formula	space group	system	functional	remark	volume [Å³ per atom]	measured
Al2SeS	P2/m	-	AM05	-	25.1	-
PrNiSi	P4/nmm	-	PBEsol	-	17.9	-
La2Cu2AlGa5	Amm2	+1.2% axial strain in the [001] direction	r2SCAN	-	19.2	-
Pb2HfZrF12	C222	-	r2SCAN	-	14.0	-
Ta2MoO8	Cmm2	-	PBEsol	-	13.8	-
Sn3HfS3Se5	P3m1	+2% biaxial strain parallel to (0001)	r²SCAN+rVV10	-	25.5	-
Sn5C4O	Immm	+1.5% biaxial strain parallel to (001)	HSE06	-	14.0	-
α-NbO2	-	at a pressure of 6 GPa	r2SCAN	-	11.5	NbO2 (I41/a) at ambient pressure: volume 11.72 Å³/atom (diffraction)
TiCoCu	I4mm	-	EAM (force field)	doubtful: it relaxed to a cell whose proportions differ from the given one's by over 8%	13.4	-
Kr	P63/mmc	at a pressure of 8 GPa	LDA	-	26.4	-
ScInS2	R-3m	-	PBEsol	-	21.6	-
TiTa2Mo	Fm-3m	-	LAK	-	17.8	-